Calculated properties

AM05 run on Mn2As (space group P4/nmm) finished: cell volume per atom = 13.0 Å³ per atom; vs lab value: volume 14.86 Å³/atom (diffraction)
r²SCAN run on ZrV5Sn2 (space group P-4m2) finished: cell volume per atom = 16.3 Å³ per atom
PBEsol run on A15 V3Sn (space group Pm-3n) finished: cell volume per atom = 14.7 Å³ per atom; vs lab value: volume 14.99 Å³/atom (diffraction)
SOGGA11 run on Na2LaBiSe4 (space group P2/m) finished: cell volume per atom = 28.4 Å³ per atom
SevenNet-0 (machine-learned potential) run on YZr2N3 (space group I4/mmm), +1% biaxial strain in the (001) plane finished: cell volume per atom = 13.2 Å³ per atom
PBEsol run on Zr2TaRh9 (space group P-3m1) finished: cell volume per atom = 14.7 Å³ per atom
HSE06 run on BaAuGa3 (space group I4mm) finished: cell volume per atom = 22.8 Å³ per atom
HSE06 run on CsAu2PSe4 (space group I222), P = 1.5 GPa finished: cell volume per atom = 29.6 Å³ per atom
r2SCAN+D4 run on SrAg2O2 (space group I41/amd) finished: cell volume per atom = 16.4 Å³ per atom
r2SCAN+rVV10 run on TaZr2CN2 (space group Imm2) finished: cell volume per atom = 11.7 Å³ per atom
r2SCAN+D4 run on Be4S3O (space group P-43m) finished: cell volume per atom = 12.1 Å³ per atom
LDA run on CuAlSnTe4 (space group I-4) finished: cell volume per atom = 29.8 Å³ per atom